Formula  Space group  System  Functional  Remark  Result  expt.
Cu2Sc6O  P2_1/c  -  HSE06  -  computed widest gap near the Fermi level 0.222 eV; computed gap between filled and empty levels 0.222 eV  -
chalcopyrite GaAgSe2  -  Rh_Ga, site fraction 1/10  LDA  -  computed widest gap near the Fermi level 0.234 eV; computed gap between filled and empty levels 0.000 eV  undoped GaAgSe2 (I-42d): band gap 1.8 eV
fergusonite NbLaO4  C2/c  Sr_La, site fraction 1/4  r2SCAN  -  computed widest gap near the Fermi level 4.629 eV; computed gap between filled and empty levels 0.000 eV  undoped NbLaO4 (monoclinic fergusonite, C2/c): band gap 4.35 eV (powder, UV-vis diffuse reflectance)
AlIn2N3  P6_3mc  neutral Al_In (site 1 of 2), supercell size: 48 atoms  HSE06  -  computed widest gap near the Fermi level 1.600 eV; computed gap between filled and empty levels 1.600 eV  -
InAl3P4  Cm  -  HSE06  -  computed widest gap near the Fermi level 2.406 eV; computed gap between filled and empty levels 2.406 eV  -
ordered Cd0.25Hg0.75Se  Pmn2_1  -  HISS  -  computed widest gap near the Fermi level 0.653 eV; computed gap between filled and empty levels 0.653 eV  -
W3MoSeTe7  P3m1  I substituting for Te (site 3 of 7), 1 in 21  HSE06  -  computed widest gap near the Fermi level 0.988 eV; computed gap between filled and empty levels 0.000 eV  -
Ba2F2BrI  P4mm  neutral V_Ba (site 1 of 2), supercell size: 24 atoms  Hartree-Fock  doubtful  computed widest gap near the Fermi level 7.943 eV  -